Computed values

When Ni4ZnGeO8 in F-43m is calculated with r2SCAN+U, the net moment is 0.43 μB per atom.
We ran HSE06+D3 on Hf2Pb3O7 in I4/mmm and found that its volume is 14.6 Å³ per atom.
We ran r2SCAN+rVV10 on GaAsO3 in P-1 and found that its shear modulus is 17 GPa and its Young's modulus is 41 GPa.
When lithium nickelate (LiNiO2) in C2/m is calculated with r2SCAN+U, the energy of formation is -1.50 eV per atom. In experiments on LiNiO2 (R-3m), the formation enthalpy is -593.2 kJ/mol, or -1.537 eV/atom (powder, 298 K, high-temperature oxide melt drop solution calorimetry).
We ran r2SCAN+U+rVV10 on TiMnK2Cl6 in Pmc21 and found that its net moment is 0.00 μB per atom.
When MgPuO2(OH)4·2H2O in P-1 is calculated with r2SCAN+rVV10, the density is 4.26 g/cm³, the energy above competing phases is 9 meV/atom and the cohesive energy is 4.27 eV/atom.
We ran r2SCAN+U on Co2O5P in P1 and found that its density is 4.24 g/cm³ and its energy above competing phases is 158 meV/atom.
We ran r2SCAN on Hg2Cu2S3 in C2 and found that its density is 6.76 g/cm³, its energy above competing phases is 45 meV/atom and its cohesive energy is 2.71 eV/atom.
We ran r2SCAN on Ta2Hf3Ca2O13 in P-1 and found that its energy of formation is -3.47 eV per atom.
We ran r2SCAN on AuCsAs in Cmce and found that its energy of formation is -0.60 eV per atom.
We ran r2SCAN on GaMoO3 in P-1 and found that its energy of formation is -1.91 eV per atom.
When H2SCl2O4 in Cm is calculated with PBE+D3, the net moment is 0.00 μB per atom.
We ran HSE06 on SiBS4 in P1 and found that its calculated band gap is 3.47 eV.
We ran r2SCAN+rVV10 on MnRbCs2Cl6 in I4/m (remark: the magnetic order is undecided) and found that its largest atomic moment is 3.61 μB, its magnetisation is 0.15 T and its lead of parallel spins over the best other order is 0.0 meV per magnetic atom.
When KNbS2 in P63/mmc is calculated with r2SCAN+rVV10, the energy of formation is -1.43 eV per atom.
When palladium chloride (PdCl2) in C2/m is calculated with HSE06+D3, the calculated least direct gap is 2.80 eV, the density is 4.30 g/cm³ and the energy above competing phases is 20 meV/atom. Measurements on PdCl2 (phase not stated) find a density of 4 g/cm³ (291 K).
We ran r2SCAN on Cu3La2NaP3 in P63/mmc and found that its largest atomic moment is 0.10 μB, its magnetisation is 0.05 T and its size of the spin polarisation at Fermi level is 15 %.
We ran a Pourbaix diagram (r2SCAN+U, with tabulated energies of ions and oxides) on NbMnO4 in I41md and found that its largest share of its atoms other than O and H that dissolve or leave as gas at pH 0 from 1.23 to 1.8 V is 50 %, its volume of the solids with oxygen that it turns into where it is least stable at pH 0 from 1.23 to 1.8 V, over its own is 0.6 and its largest driving force to decompose in water at pH 0 from 1.23 to 1.8 V is 0.26 eV per atom.
When CuBiS2 in R-3m is calculated with HSE06, the calculated least direct gap is 1.54 eV. When CuBiS2 (Pnma) is measured, the band gap is 1.65 eV (approximate value).
We ran r2SCAN+D4 on anorpiment (arsenic(III) sulfide) in P-1 and found that its volume is 25.0 Å³ per atom. Measurements on it find a volume of 24.42 Å³/atom (diffraction).
We ran r2SCAN on PbPd2Ho2 in P4/mbm and found that its energy of formation is -0.92 eV per atom.
When TlCs3PoS in Pmn21 is calculated with optB86b-vdW, the energy of formation is -0.92 eV per atom.
When Bi5Ca4Li7 in I-4 is calculated with r2SCAN, the volume is 28.6 Å³ per atom.
We ran PBEsol+U+V on iron(II,III) sulfide (Fe3S4) in I-42m (element: Fe) and found that its mean U by linear response is 6.02 eV, its mean V to the ligands by linear response is 0.63 eV and its d share of the valence-band top by PBEsol+U+V is 13 %.